First-principles data

| formula | symmetry | system | functional | remark | result | lab value |
|---|---|---|---|---|---|---|
| NaAc2OsSe6 | Fm-3m | - | LDA (VWN) | - | density of states within about 0.2 eV of the Fermi energy 0.948 states/eV per atom | - |
| cubic double perovskite barium ferromolybdate | - | - | WC | - | density of states within about 0.2 eV of the Fermi energy 0.188 states/eV per atom; DOS spin polarization near EF -100 %; largest on-site spin moment 3.556 μB | ordered moment 4.1 μB (for Fe, give or take 0.1, at 10 K, by neutron diffraction, on a powder) |
| monoclinic RbKMoCl4Br2 | C2, no. 5 | uniaxial strain ε = +1.2% along [001] | PBEsol | - | density of states within about 0.2 eV of the Fermi energy 0.588 states/eV per atom; DOS spin polarization near EF 100 %; largest on-site spin moment 1.424 μB; strain energy 0.233 meV atom⁻¹; stress along the uniaxial loading direction (positive for tension) 0.192 GPa | - |
| tetragonal Au3BiTe4 | I4/mmm, no. 139 | at the lattice parameters of In3BiTe4 | PBEsol | doubtful | density of states within about 0.2 eV of the Fermi energy 0.668 states/eV per atom | - |
| tetragonal TiPd2 | I4/mmm, no. 139 | uniaxial strain ε = +1.5% along [100] | HSE06 | - | density of states within about 0.2 eV of the Fermi energy 0.403 states/eV per atom; mean Fermi velocity ⟨vF⟩ 4.946 10⁵ m/s | - |
| PbGe9 | I-4m2 | - | LDA | - | density of states within about 0.2 eV of the Fermi energy 0.082 states/eV per atom | - |
| Co2Ga3 | P-3m1 | - | LDA | - | density of states within about 0.2 eV of the Fermi energy 0.792 states/eV per atom | - |
| PdO2F5 | P1 | +1.2% uniaxial strain along [001] | LDA | - | density of states within about 0.2 eV of the Fermi energy 0.668 states/eV per atom | - |
| orthorhombic Hf3SiO | Cmcm, no. 63 | at 4.5 GPa | PBEsol | - | density of states within about 0.2 eV of the Fermi energy 0.305 states/eV per atom | - |
| orthorhombic Cd2Hg3S2Te3 | Imm2, no. 44 | - | r2SCAN | - | density of states within about 0.2 eV of the Fermi energy 0.352 states/eV per atom | - |
| tetragonal Zr3Se2 | I4/mmm, no. 139 | - | GFN1-xTB (tight binding) | doubtful: it relaxed to a cell whose proportions differ from the given one's by over 8% | density of states within about 0.2 eV of the Fermi energy 3.442 states/eV per atom; arithmetic mean of the Voigt and Reuss shear moduli 17.55 GPa; Hill-averaged Young's modulus 46.24 GPa; elastic modulus C11 75.32 GPa; elastic modulus C12 29.39 GPa; elastic modulus C13 35.75 GPa | - |
| tetragonal W2RuAg | P4/mmm, no. 123 | - | SCAN | - | density of states within about 0.2 eV of the Fermi energy 0.518 states/eV per atom; mean Fermi velocity ⟨vF⟩ 5.154 10⁵ m/s | - |
| CoNi3Au3In3 | P3m1 | - | r2SCAN | - | density of states within about 0.2 eV of the Fermi energy 0.570 states/eV per atom; DOS spin polarization near EF -17.39 %; largest on-site spin moment 1.565 μB | - |
| tetragonal Mn5Pt3 | P4/mmm, no. 123 | - | PBEsol | doubtful | density of states within about 0.2 eV of the Fermi energy 0.969 states/eV per atom; DOS spin polarization near EF -22.53 %; largest on-site spin moment 3.149 μB | - |
| ThCr2Si2-type BaPd2As2 | I4/mmm, no. 139 | at 3 GPa | LDA | - | density of states within about 0.2 eV of the Fermi energy 0.434 states/eV per atom | - |
| orthorhombic Al5P2Bi3 | Imm2, no. 44 | - | LDA | - | density of states within about 0.2 eV of the Fermi energy 0.026 states/eV per atom | - |